Calculated properties

Q: What does r2SCAN give for Nb2NiAs (P21/m)?
A: The formation enthalpy is -0.55 eV atom⁻¹.

Q: What does r2SCAN give for Ti3Pt2NiAl3 (P-62m)?
A: The formation enthalpy is -0.86 eV atom⁻¹.

Q: What does WC give for Cd2Hg2STe3 (Cm) (remark: doubtful: it includes the strain energy of another functional's geometry)?
A: The formation enthalpy is -0.27 eV atom⁻¹.

Task: estimate the r²SCAN+D3(BJ) result for NbMoS3Se (Pm).
Answer: formation enthalpy -1.08 eV atom⁻¹

Task: estimate the r2SCAN result for HfTa3WC5 (I4mm).
Answer: formation enthalpy -0.62 eV atom⁻¹

Q: What does MACE-MPA-0 (machine-learned potential) give for CsRbCuAuCl6 (I-4m2)?
A: The formation enthalpy is -1.21 eV atom⁻¹.

Q: What does PBEsol give for Co4Se7S (R3)?
A: The formation enthalpy is -0.38 eV atom⁻¹.

Task: estimate the HSE06 result for Ca3PdIn3Ge2 (P-62m) (remark: doubtful: it includes the strain energy of another functional's geometry).
Answer: formation enthalpy -0.68 eV atom⁻¹

Q: What does r2SCAN give for ZrCo2P2 (I4/mmm) (remark: doubtful: it includes the strain energy of another functional's geometry)?
A: The formation enthalpy is -0.93 eV atom⁻¹.

Q: What does LAK give for LaPt4Pd (P6/mmm) (remark: doubtful: it includes the strain energy of another functional's geometry)?
A: The formation enthalpy is -0.79 eV atom⁻¹.

Task: estimate the r²SCAN+D3(BJ) result for an ultrathin sheet of SiSbSe3 (R-3) (1-layer-thick film).
Answer: formation enthalpy -0.31 eV atom⁻¹

Task: estimate the MACE-MPA-0 (machine-learned potential) result for Fe5Rh (C2/m).
Answer: formation enthalpy -0.01 eV atom⁻¹

Q: What does SevenNet-0 (machine-learned potential) give for Fe2PtNi5 (R3m)?
A: The formation enthalpy is 0.07 eV atom⁻¹.

Task: estimate the r²SCAN-L result for Y2PdPtAs2 (Pmc21) (remark: doubtful: it includes the strain energy of another functional's geometry).
Answer: formation enthalpy -1.21 eV atom⁻¹

Task: estimate the LDA result for AgCuNiSn (R-3m) (remark: doubtful: it includes the strain energy of another functional's geometry).
Answer: formation enthalpy 0.03 eV atom⁻¹

Q: What does r²SCAN-L give for Nb5Ir4Pd (P4/mmm) (remark: doubtful: it includes the strain energy of another functional's geometry)?
A: The formation enthalpy is -0.50 eV atom⁻¹.

Task: estimate the LDA result for orthorhombic calcium titanate (Pnma) (remark: doubtful: it includes the strain energy of another functional's geometry).
Answer: formation enthalpy -3.52 eV atom⁻¹
Experimentally, it has a formation enthalpy of -1661 kJ/mol (298 K, Kubaschewski's thermochemical tables).

Task: estimate the PET-OMAD-S+D3(BJ) (machine-learned potential) result for RbKScSbTe4 (P2/m).
Answer: formation enthalpy -0.87 eV atom⁻¹

Q: What does SevenNet-0 (machine-learned potential) give for CaMg3Ge8O20 (Pm)?
A: The formation enthalpy is -1.98 eV atom⁻¹.

Q: What does PBEsol give for TiV3O8 (Immm)?
A: The formation enthalpy is -2.62 eV atom⁻¹.

Task: estimate the GAM result for Pb4SnSe5 (Immm) (remark: doubtful: it includes the strain energy of another functional's geometry).
Answer: formation enthalpy -0.38 eV atom⁻¹

Q: What does r2SCAN give for Fe3Al4 (C2/m)?
A: The formation enthalpy is -0.25 eV atom⁻¹.

Q: What does PBEsol give for ScNiSn (F-43m)?
A: The formation enthalpy is -0.66 eV atom⁻¹.

Q: What does vdW-DF3-opt1 give for Zn3CdHg2S6 (P1) (remark: doubtful: it includes the strain energy of another functional's geometry)?
A: The formation enthalpy is -0.64 eV atom⁻¹.

Task: estimate the PET-OMat-S (machine-learned potential) result for ThPtIn (P-62m).
Answer: formation enthalpy -0.97 eV atom⁻¹

Q: What does PBEsol give for Ag4TiTe4 (I-42m)?
A: The formation enthalpy is -0.23 eV atom⁻¹.

Task: estimate the MACE-MPA-0 (machine-learned potential) result for PdNiAuIn2 (P3m1).
Answer: formation enthalpy -0.23 eV atom⁻¹

Task: estimate the PET-MAD-S 1.6 (machine-learned potential) result for Ba4SrCa2 (R-3m).
Answer: formation enthalpy 0.02 eV atom⁻¹

Q: What does r2SCAN give for SrCaScCuO6 (F-43m)?
A: The formation enthalpy is -2.28 eV atom⁻¹.

Q: What does HSE06 give for wadsleyite (magnesium orthosilicate)?
A: The formation enthalpy is -2.89 eV atom⁻¹.
Measurements on it find a formation enthalpy of -2142 kJ/mol (β, 298 K, assessed from calorimetry and phase equilibria).

Q: What does PBEsol give for CoNiCu2 (P2/m)?
A: The formation enthalpy is 0.10 eV atom⁻¹.

Q: What does PBEsol give for Li2MgSnSe3S (Pc)?
A: The formation enthalpy is -0.96 eV atom⁻¹.